When the (010) surface plane of ZnSnO2 [No. 6] (slab thickness = 11.9 Å) is calculated with HSE, the ionization potential is 4.7 eV.
We ran EV93 on the (110) surface of RbLiO [Pnma] (9.2 Å film) and found that its ionization potential is 1.9 eV.
We ran r²SCAN on the (100) surface plane of Ga2STe2 [No. 44] (slab thickness = 6.2 Å) and found that its ionization potential is 5.7 eV.
We ran optB88-vdW on the (100) surface plane of PbFCl-type YOCl (slab thickness = 3.9 Å) and found that its ionization potential is 7.4 eV.
We ran EV93 on the (100) surface plane of In5P3As2 [No. 5] (slab thickness = 14.1 Å) and found that its ionization potential is 4.1 eV.
When an atomically thin sheet of USb2O6 [No. 12] (1-layer slab) is calculated with HSE06+D3(BJ), the ionization potential is 7.0 eV.
When the (100) surface plane of Cu3TlSe2 [No. 12] (slab thickness = 13.8 Å) is calculated with HSE, the ionization potential is 4.3 eV.
We ran HSE on the (11-20) surface plane of Mg2SeTe [No. 160] (slab thickness = 15.3 Å) and found that its ionization potential is 6.2 eV.
When the (11-20) surface of GaBN2 [P3m1] (7.2 Å film) is calculated with r²SCAN, the ionization potential is 5.4 eV.
We ran DFT-LDA on the (010) surface plane of AlIn4As3Sb2 [No. 8] (slab thickness = 6.5 Å) and found that its ionization potential is 5.0 eV.
When a (100) slab of AgMgRbTe2 (around 9 angstroms thick, outermost tellurium swapped out for selenium) is calculated with N12-SX, the ionization potential is 4.3 eV.
We ran GGA-PBEsol on the (100) surface plane of AlIn4P4As [No. 119] (slab thickness = 4.1 Å) and found that its ionization potential is 5.2 eV.
We ran r2SCAN+D4 on the (010) surface plane of TlNa2As [No. 11] (slab thickness = 6.8 Å) and found that its ionization potential is 3.6 eV.
When the (11-20) surface plane of Au2Sr2PAs [No. 187] (slab thickness = 11.0 Å) is calculated with r2SCAN+SOC, the ionization potential is 3.8 eV.
We ran rVV10 on an atomically thin sheet of SnS [No. 36] (1-layer slab) and found that its ionization potential is 4.7 eV. Experimentally, SnS (Pnma) has an ionisation energy of 4.71 eV (single crystal, 300 K, XPS).
When an atomically thin sheet of Y2CI2 is calculated with vdW-DF2, the ionization potential is 5.4 eV.
We ran SG4 on the (100) surface of CuGa2AsSe2 [Cmc21] (11.9 Å film) and found that its ionization potential is 4.5 eV.
When an atomically thin sheet of Sb6SSe3Te5 [No. 8] (1-layer slab) is calculated with HSE06+D3 (remark: doubtful), the ionization potential is 5.4 eV.
When the (001) surface plane of CsO3 [No. 14] (slab thickness = 3.9 Å) is calculated with GGA-PBEsol (remark: doubtful: the cells may differ in a second way, such as a distortion that only some of them made, so their differences needn't come from the stated change), the ionization potential is 3.8 eV.
We ran WC on the (101) surface plane of Pd2La2O5 [No. 84] (slab thickness = 8.5 Å) and found that its ionization potential is 4.6 eV.
When a neutral sulfur vacancy (site 2 of 5) in a sheet of Sn4GeS5Se5 (calculated in a cell of 30 atoms) is calculated with GGA-PBEsol (remark: doubtful), the ionization potential is 6.0 eV.
We ran mBEEF on the (110) surface plane of RhSrKH6 [No. 216] (slab thickness = 5.4 Å) and found that its ionization potential is 5.2 eV.
When the (010) surface of Cd3ZnSe3Te [Cm] (10.7 Å film) is calculated with HISS, the ionization potential is 6.4 eV.
When the (010) surface of Cs2CaClI3 [Immm] (9.1 Å film) is calculated with vdW-DF-C09, the ionization potential is 5.0 eV.
We ran DFT-LDA on the (010) surface plane of InCsBr3 [No. 2] (slab thickness = 22.5 Å) and found that its ionization potential is 6.0 eV.
When an atomically thin sheet of TeSe2 [No. 166] (2 ML) is calculated with DFT-LDA, the ionization potential is 5.6 eV.
When a sheet of NbPo2H [R3m] (1 layer) is calculated with rev-vdW-DF2, the ionization potential is 4.4 eV.
We ran DFT-LDA on the (100) surface plane of paratellurite (TeO2) (slab thickness = 12.1 Å) and found that its ionization potential is 6.0 eV.
When the (100) surface plane of AgBa2SbO6 [No. 87] (slab thickness = 11.2 Å) is calculated with r2SCAN+D4, the ionization potential is 5.8 eV.
When the (11-20) surface plane of K6O2Se [No. 162] (slab thickness = 10.3 Å) is calculated with HISS+SOC, the ionization potential is 3.0 eV.
We ran HISS on the (010) surface plane of Sb2Se3 [No. 11] (slab thickness = 6.0 Å) and found that its ionization potential is 6.4 eV. In experiments on Sb2Se3 (orthorhombic, Pbnm setting, Pnma), the ionisation energy is 5.13 eV ((100) face, XPS valence band edge and secondary electron cut-off).
When the (11-20) surface plane of AlGa4N2As3 [No. 160] (slab thickness = 5.5 Å) is calculated with BEEF-vdW, the ionization potential is 5.3 eV.